At the r2SCAN level, Cr1 O5 Os1 Sr2 (I4mm) shows a volume of 13.1 Å³ per atom.

In experiments on Cu1 Mn1 O4 V1 (Cmcm), the volume is 11.67 Å³/atom (293 K, diffraction). According to r2SCAN, Cu1 Mn1 O4 V1 (Imma) has a volume of 11.1 Å³ per atom.

At the PBE level, C1 O2 Ti3 (Immm) shows a density of 5.16 g/cm³, an energy above competing phases of -17 meV/atom, a cohesive energy of 6.97 eV/atom and a states at Fermi level of 0.47 per eV per atom.

At the r2SCAN+rVV10 level, I8 Mo1 Nb1 (Cc) shows a volume of 36.2 Å³ per atom.

According to r2SCAN+rVV10, Ca1 Cl3 Cs1 (I4/mcm) has a magnetic moment of 0.00 μB per atom.

Experimentally, BeH2 (amorphous) has a formation enthalpy of -19 kJ/mol, or -0.0656 eV/atom. At the PBE level, BeH2 (I-42d) shows a formation energy of -0.05 eV per atom.

In experiments on B2 Co3 Tb1 (P6/mmm), the saturation moment per atom is 1.03 μB. According to r2SCAN, B2 Co3 Tb1 (P6/mmm) (remark: 4f moments left out) has a magnetic moment of 0.00 μB per atom.

At the PBE level, Pd4Bi (I4/m) shows a formation energy of -0.21 eV per atom.

According to r2SCAN+rVV10, Fe1 Gd1 H12 N6 (R-3) has a formation energy of -0.42 eV per atom.

According to r2SCAN, Hf3 Ni3 Sb4 (R3m) (treated as non-magnetic) has a formation energy of -0.57 eV per atom.

According to r2SCAN, Cl1 Lu1 S1 (Pmmn) has a density of 5.09 g/cm³, an energy above competing phases of -10 meV/atom and a cohesive energy of 5.30 eV/atom.

At the HSE06 level, I1 Rh1 Se1 (P63mc) shows a calculated band gap of 0.68 eV.